| Formula | Space group | Case | Theory | Remark | Result | measured |
|---|---|---|---|---|---|---|
| CSi3 | P-4m2, tetragonal | - | MACE-MPA-0 (machine-learned potential) | doubtful: it relaxed to a cell whose proportions differ from the given one's by over 8% | C44 60.24 GPa | - |
| B2NP | P-4m2, tetragonal | - | PET-OMAD-S (machine-learned potential) | - | C44 228.2 GPa | - |
| CoNiGe4 | R-3m, rhombohedral | - | PET-OMat-S (machine-learned potential) | - | C44 36.74 GPa; νH 0.377; polycrystalline longitudinal elastic wave velocity vl 4.755 km/s; aggregate shear-wave velocity VS 2.114 km/s; θD from the mean sound velocity 286.3 K | - |
| hexagonal WSi2 | P6_222, hexagonal | - | PET-OMAD-S (machine-learned potential) | - | C44 126.7 GPa; νH 0.239; polycrystalline longitudinal elastic wave velocity vl 6.305 km/s; aggregate shear-wave velocity VS 3.693 km/s; θD from the mean sound velocity 514.2 K | WSi2 (I4/mmm): Poisson's ratio 0.14, Debye temperature 625 K (single crystal, from elastic constants, from pulse-echo elastic constants at room temperature) |
| Co2Pt3Si10 | I4/mmm, tetragonal | - | SevenNet-l3i5 (machine-learned potential) | - | C44 26.20 GPa | - |
| Ag6BSi2 | P-62m, hexagonal | - | SevenNet-0 (machine-learned potential) | - | C44 7.95 GPa; νH 0.462 | - |
| Ba2Ni2OS2F2 | I4/mmm, tetragonal | - | PET-OMat-S (machine-learned potential) | - | C44 37.42 GPa | - |
| GaAlSb2 | P-4m2 | - | MACE-MPA-0 (machine-learned potential) | - | C44 34.68 GPa | - |
| L12 NiPt3 | Pm-3m, cubic | - | DFT-PBE | not the ground state | C44 100.8 GPa; largest on-site spin moment 0.767 μ_B | - |
| NiAgPt2 | P4/mmm, tetragonal | - | MACE-MPA-0 (machine-learned potential) | - | C44 72.46 GPa; νH 0.343; polycrystalline longitudinal elastic wave velocity vl 4.058 km/s; aggregate shear-wave velocity VS 1.986 km/s; θD from the mean sound velocity 269.5 K | - |
| β-Sn3N4 | - | - | DFT-PBEsol | - | C44 33.73 GPa; νH 0.375; empirical Vickers hardness estimate 4.731 GPa; polycrystalline longitudinal elastic wave velocity vl 5.155 km/s; aggregate shear-wave velocity VS 2.305 km/s; θD from the mean sound velocity 303.6 K | Sn3N4 (Fd-3m): nanoindentation hardness 13 GPa (polycrystal, load 0.003 N, nanoindentation) |
| Pb2AlNbO6 | P4/mmm, tetragonal | - | SevenNet-0 (machine-learned potential) | - | C44 87.72 GPa; νH 0.281; polycrystalline longitudinal elastic wave velocity vl 5.865 km/s; aggregate shear-wave velocity VS 3.236 km/s; θD from the mean sound velocity 460.4 K | - |
| Ag3Sn | Pm-3m, cubic | on the lattice of Pt3Sn | DFT-PBE | - | C44 59.38 GPa; Drude plasma energy ħω_p averaged over directions 8.351 eV; (ρλ)_avg over directions 8.923 10⁻¹⁶ Ω m²; νH 0.383; polycrystalline longitudinal elastic wave velocity vl 4.553 km/s; aggregate shear-wave velocity VS 1.982 km/s | - |
| Mn2GaAlIn2 | P4mm, tetragonal | - | MACE-MPA-0 (machine-learned potential) | not the ground state | C44 17.36 GPa; νH 0.319; polycrystalline longitudinal elastic wave velocity vl 3.856 km/s; aggregate shear-wave velocity VS 1.986 km/s; θD from the mean sound velocity 252.5 K | - |
| GaTaCGe | P3m1 | - | MACE-MPA-0 (machine-learned potential) | - | C44 21.18 GPa | - |
| InGaAl2Se6 | R3, rhombohedral | - | PET-MAD-S 1.6 (machine-learned potential) | - | C44 22.28 GPa; νH 0.328; polycrystalline longitudinal elastic wave velocity vl 4.616 km/s; aggregate shear-wave velocity VS 2.334 km/s; θD from the mean sound velocity 278.0 K | - |
| MgHg2SeTe2 | P3m1 | on the lattice of MgCd2SeTe2 | DFT-r2SCAN | - | C44 11.92 GPa; νH 0.365; polycrystalline longitudinal elastic wave velocity vl 3.078 km/s; aggregate shear-wave velocity VS 1.419 km/s; θD from the mean sound velocity 149.3 K | - |
| BN | P-6m2, hexagonal | - | GFN1-xTB (tight binding) | - | C44 0.39 GPa | - |
| Mg5Ge3H | I4/mcm, tetragonal | - | PET-OMAD-S (machine-learned potential) | - | C44 25.22 GPa; νH 0.283; polycrystalline longitudinal elastic wave velocity vl 5.143 km/s; aggregate shear-wave velocity VS 2.828 km/s; θD from the mean sound velocity 362.4 K | - |
| Ag | Fm-3m, cubic | - | DFT-PBEsol | - | C44 53.52 GPa | C44 43.7 GPa (single crystal) |
| InGa2Sb3 | P3m1, trigonal | - | PET-OMAD-S (machine-learned potential) | - | C44 19.38 GPa | - |
| FeCoNi | I4mm | - | MACE-MPA-0 (machine-learned potential) | - | C44 106.4 GPa; νH 0.317; polycrystalline longitudinal elastic wave velocity vl 5.619 km/s; aggregate shear-wave velocity VS 2.906 km/s; θD from the mean sound velocity 431.9 K | FeCoNi (alloy, Fm-3m): Poisson's ratio 0.34 (isotropic average from single-crystal sound velocities) |
| In2Al3PSb4 | R3m, rhombohedral | - | PET-OMat-S (machine-learned potential) | - | C44 20.70 GPa; νH 0.287; empirical Vickers hardness estimate 3.457 GPa; polycrystalline longitudinal elastic wave velocity vl 4.125 km/s; aggregate shear-wave velocity VS 2.255 km/s; θD from the mean sound velocity 239.5 K | - |
| ordered Ga0.5Al0.5P | P-4m2, tetragonal | - | GFN1-xTB (tight binding) | - | C44 47.76 GPa | - |